Calculated properties

hybrid DFT (HSE06) predicts that CaO2 in Pna21 has a volume per atom of 12.5 A^3/atom. DFT-PBEsol predicts that MgHf3N4 in Pm-3m has a volume per atom of 11.1 A^3/atom. hybrid DFT (HSE06) predicts that Li2BaGeSe2S2 in Fmm2 has a volume per atom of 24.1 A^3/atom. r²SCAN-L gives ScAl2Si2 in P-3m1 a volume per atom of 18.3 A^3/atom. DFT (r2SCAN) predicts that Cu2SiS2Te in Imm2 (at 12 gigapascals) has a volume per atom of 17.8 A^3/atom. hybrid DFT (HSE06) gives BaSr4N2Se2 in C2/m a volume per atom of 27.3 A^3/atom. SCAN+rVV10 gives MgTe in P42/mnm a volume per atom of 34.7 A^3/atom. In experiments on MgTe (P63mc), the volume is 33.00 Å³/atom (diffraction). PET-OMat-S (machine-learned potential) gives Rb2PbO3 in Cmc21 a volume per atom of 21.4 A^3/atom. Experiment gives it a volume of 20.34 Å³/atom (diffraction). r²SCAN+rVV10 predicts that GeIBr2 in C2/m (at 2 gigapascals) has a volume per atom of 32.4 A^3/atom. OFR2 predicts that ScRhPt2 in P4/mmm (+1% uniaxial strain along [100]) has a volume per atom of 15.3 A^3/atom. PET-OMat-S (machine-learned potential) predicts that Be2CuGaTe4 in I-42m has a volume per atom of 25.3 A^3/atom. r²SCAN+rVV10 predicts that CoPSe in Pmn21 has a volume per atom of 14.7 A^3/atom.